First-principles data

At the vdW-DF-cx level, AuBrCl (P21/m) shows a mean atomic volume of 26.5 Å³/atom. According to r²SCAN, BiCaAsO₆ (#149) (+1% (11-20) biaxial strain, out-of-plane dimension fixed) (remark: without LO-TO splitting) has a maximum zone-center phonon frequency (no LO-TO splitting) of 653 1/cm. According to r²SCAN, Ag₅ScSi (#123) has a D(E) averaged from about 0.2 eV below to about 0.2 eV above EF of 0.483 states/eV per atom. According to BEEF-vdW, Cd₃Mg₃S₄Se₂ (#99) has a reciprocal of the direction-averaged inverse hole effective mass of 0.651 m0. According to HSE06, AlGa₄N₅ (#160) has a ΔEf of -0.73 eV per atom. At the r2SCAN+rVV10 level, Pb2AlNbO6 (Fm-3m) (remark: doubtful) shows an effective mass of electrons of 0.66 m0. At the r²SCAN level, VYO₄ (#141) shows a mean atomic volume of 13.3 Å³/atom. Measurements on it find a volume of 13.28 Å³/atom (diffraction). According to PBEsol, Zn₅HgCdSe₇ (#160) has a theoretical direct gap Eg,dir of 0.266 eV.